Compound & Space group & Method & Result & experimental value \\
\hline
Ba2Zn2Al & Immm & r²SCAN & volumetric mass density 4.737 g/cm^3; average nearest-neighbour interatomic distance 2.958 angstrom; cell parameter a 4.501 angstrom; unit-cell edge length b 6.449 angstrom; unit-cell edge length c 10.45 angstrom; ⟨d_NN⟩ (Ba site, 15-fold coordination) 3.819 angstrom & - \\
ordered ZnS0.2Te0.8 & I-4m2, tetragonal & r²SCAN & volumetric mass density 5.427 g/cm^3; average nearest-neighbour interatomic distance 2.568 angstrom; cell parameter a 4.234 angstrom; unit-cell edge length c 29.68 angstrom; ⟨d_NN⟩ (Zn site, 4-fold coordination) 2.588 angstrom & - \\
BaNb2F6 & P-31m, trigonal & HSE & volumetric mass density 5.346 g/cm^3; average nearest-neighbour interatomic distance 2.229 angstrom; cell parameter a 4.769 angstrom; unit-cell edge length c 6.892 angstrom; mean bond length at the Nb site for 6-fold coordination 2.188 angstrom & - \\
Ta3Pb & Cmcm, orthorhombic & GGA-PBEsol & volumetric mass density 16.53 g/cm^3; average nearest-neighbour interatomic distance 2.786 angstrom; cell parameter a 6.364 angstrom; unit-cell edge length b 9.862 angstrom; unit-cell edge length c 4.801 angstrom; ⟨d_NN⟩ (Ta site, 10-fold coordination) 2.952 angstrom & - \\
HgGa7 & Fm-3m & GGA-PBEsol & volumetric mass density 7.740 g/cm^3; average nearest-neighbour interatomic distance 2.967 angstrom; cell parameter a 8.392 angstrom; ⟨d_NN⟩ (Hg site, 12-fold coordination) 2.967 angstrom & - \\
KLiSe & P-6m2, hexagonal & r²SCAN & volumetric mass density 2.668 g/cm^3; average nearest-neighbour interatomic distance 2.825 angstrom; cell parameter a 4.344 angstrom; unit-cell edge length c 4.762 angstrom; ⟨d_NN⟩ (Se site, 3-fold coordination) 2.508 angstrom & - \\
CsK2Bi & Fm-3m, cubic & r²SCAN & volumetric mass density 4.106 g/cm^3; average nearest-neighbour interatomic distance 3.807 angstrom; cell parameter a 8.792 angstrom; ⟨d_NN⟩ (Bi site, 8-fold coordination) 3.807 angstrom & - \\
TiTa2Si2C5 & P3m1, trigonal & r²SCAN & volumetric mass density 7.062 g/cm^3; average nearest-neighbour interatomic distance 1.978 angstrom; cell parameter a 3.242 angstrom; unit-cell edge length c 13.59 angstrom; ⟨d_NN⟩ (Ta site, 4-fold coordination) 2.062 angstrom & - \\
Rb2K2BeAsP & R3m, rhombohedral & HSE & volumetric mass density 2.421 g/cm^3; average nearest-neighbour interatomic distance 2.839 angstrom; cell parameter a 5.713 angstrom; unit-cell edge length c 26.50 angstrom; average As nearest-neighbor distance 2.081 angstrom; average P nearest-neighbor distance 1.979 angstrom & - \\
Heusler HfRh2Al & - & r²SCAN & volumetric mass density 11.13 g/cm^3; average nearest-neighbour interatomic distance 2.711 angstrom; cell parameter a 6.262 angstrom; ⟨d_NN⟩ (Hf site, 8-fold coordination) 2.711 angstrom & - \\
ZnLa2 & Cmcm, orthorhombic & GGA-PBEsol & volumetric mass density 6.704 g/cm^3; average nearest-neighbour interatomic distance 3.138 angstrom; cell parameter a 3.724 angstrom; unit-cell edge length b 16.89 angstrom; unit-cell edge length c 5.405 angstrom; ⟨d_NN⟩ (Zn site, 12-fold coordination) 3.373 angstrom & - \\
corderoite (Hg3S2Cl2) & - & HSE & volumetric mass density 6.446 g/cm^3; average nearest-neighbour interatomic distance 2.559 angstrom; cell parameter a 9.123 angstrom; ⟨d_NN⟩ (S site, 3-fold coordination) 2.414 angstrom & density = 6.845 g/cm³ (corderoite, calculated from X-ray cell), a = 8.94 Å (Guinier powder X-ray diffraction) \\
Mn7Pd & Im-3m & r²SCAN & volumetric mass density 6.549 g/cm^3; average nearest-neighbour interatomic distance 2.724 angstrom; cell parameter a 6.291 angstrom; ⟨d_NN⟩ (Mn site, 8-fold coordination) 2.724 angstrom & - \\
Cd5MgSSe5 & R3, rhombohedral & r²SCAN & volumetric mass density 5.042 g/cm^3; average nearest-neighbour interatomic distance 2.576 angstrom; cell parameter a 7.428 angstrom; unit-cell edge length c 20.95 angstrom; ⟨d_NN⟩ (Mg site, 4-fold coordination) 2.568 angstrom & - \\
MgPb4Se5 & R3m, rhombohedral & r²SCAN & volumetric mass density 5.818 g/cm^3; average nearest-neighbour interatomic distance 2.785 angstrom; cell parameter a 4.247 angstrom; unit-cell edge length c 68.41 angstrom; ⟨d_NN⟩ (Pb site, 4-fold coordination) 2.991 angstrom & - \\
KCaI3 & Cmcm, orthorhombic & HSE & volumetric mass density 3.688 g/cm^3; average nearest-neighbour interatomic distance 3.224 angstrom; cell parameter a 4.598 angstrom; unit-cell edge length b 15.40 angstrom; unit-cell edge length c 11.70 angstrom; mean bond length at the I site for 2-fold coordination 3.153 angstrom & density = 3.81 g/cm³, a = 4.561, b = 15.086, c = 11.639 Å (on the paper's own axes) \\
ordered Sn2.5Si0.5Pb2 & R3m, rhombohedral & r²SCAN & volumetric mass density 6.662 g/cm^3; average nearest-neighbour interatomic distance 2.829 angstrom; cell parameter a 4.632 angstrom; unit-cell edge length c 58.37 angstrom; ⟨d_NN⟩ (Pb site, 4-fold coordination) 2.950 angstrom & - \\
Ta4Mo5 & P-3m1 & r²SCAN & volumetric mass density 13.44 g/cm^3; average nearest-neighbour interatomic distance 2.730 angstrom; cell parameter a 4.521 angstrom; unit-cell edge length c 8.401 angstrom; average Mo-site bond length (first coordination sphere) 2.871 angstrom & - \\
K2SrNi2S4 & C2/m & GGA-PBEsol & volumetric mass density 3.201 g/cm^3; average nearest-neighbour interatomic distance 2.498 angstrom; cell parameter a 15.47 angstrom; unit-cell edge length b 3.860 angstrom; unit-cell edge length c 8.011 angstrom; angle β between the conventional lattice vectors a and c 116.8 deg & - \\
LaHAt2 & P6_3/mmc, hexagonal & HSE06+D3 & volumetric mass density 7.293 g/cm^3; average nearest-neighbour interatomic distance 2.897 angstrom; cell parameter a 4.253 angstrom; unit-cell edge length c 16.27 angstrom; ⟨d_NN⟩ (La site, 3-fold coordination) 2.456 angstrom & - \\
CaLa2PtN & P4/mmm, tetragonal & r²SCAN & volumetric mass density 7.436 g/cm^3; average nearest-neighbour interatomic distance 2.620 angstrom; cell parameter a 5.035 angstrom; unit-cell edge length c 4.643 angstrom; ⟨d_NN⟩ (Pt site, 12-fold coordination) 3.469 angstrom & - \\
MnFePt2Ni4 & C222, orthorhombic & r²SCAN & volumetric mass density 12.27 g/cm^3; average nearest-neighbour interatomic distance 2.586 angstrom; cell parameter a 5.208 angstrom; unit-cell edge length b 7.333 angstrom; unit-cell edge length c 5.213 angstrom; mean bond length at the Fe site for 12-fold coordination 2.596 angstrom & - \\
La2InGe & Fm-3m, cubic & r²SCAN & volumetric mass density 6.711 g/cm^3; average nearest-neighbour interatomic distance 3.344 angstrom; cell parameter a 7.722 angstrom; ⟨d_NN⟩ (Ge site, 8-fold coordination) 3.344 angstrom & - \\
In2Ga5N6Sb & R3m & r²SCAN & volumetric mass density 6.243 g/cm^3; average nearest-neighbour interatomic distance 2.028 angstrom; cell parameter a 3.274 angstrom; unit-cell edge length c 67.42 angstrom; ⟨d_NN⟩ (N site, 4-fold coordination) 2.013 angstrom & - \\